Simulation summary

1. monoclinic SnGeSb<sub>4</sub>S<sub>8</sub> in Cm: GGA-PBEsol formation energy -0.24 eV per atom
2. cubic ZrN in Fm-3m, lattice fixed to that of TiN: AM05 average DOS within approximately ±0.2 eV of the Fermi level 0.252 states/eV per atom, average v<sub>F</sub> 12.45 10⁵ m/s, Voigt–Reuss–Hill shear modulus 257.9 GPa, Hill Young's modulus E<sub>H</sub> 685.2 GPa, C<sub>11</sub> 1513 GPa, C<sub>12</sub> 241.1 GPa; vs observed: unstrained ZrN (cubic rocksalt, Fm-3m): shear modulus = 157 GPa; unstrained ZrN (cubic, Fm-3m): Young's modulus = 500 GPa
3. hexagonal W<sub>3</sub>AlC<sub>2</sub> in P6<sub>3</sub>/mmc: GGA-PBEsol mean atomic volume 12.3 A^3/atom
4. TeO2 in P43212: GGA-PBE mean atomic volume 15.7 A^3/atom; vs observed: volume = 14.66 Å³/atom (diffraction)
5. tetragonal TiTaC<sub>2</sub> in P4/mmm: GGA-PBE wavenumber of the lowest-lying optical phonon at the Brillouin zone centre (negative if imaginary) 234.3 cm^-1
6. GeO12SnTi4 in C2: DFT-LDA (remark: doubtful) m<sub>e</sub>* 1.81 m₀
7. GeSi3 in P3m1, +0.8% uniaxial strain along [0001]: GFN1-xTB (tight binding) wavenumber of the lowest-lying optical phonon at the Brillouin zone centre (negative if imaginary) 78.61 cm^-1
8. orthorhombic RuW<sub>2</sub>NbO<sub>8</sub> in Cmmm: GGA-PBE (remark: doubtful) average DOS within approximately ±0.4 eV of the Fermi level 0.314 states/eV per atom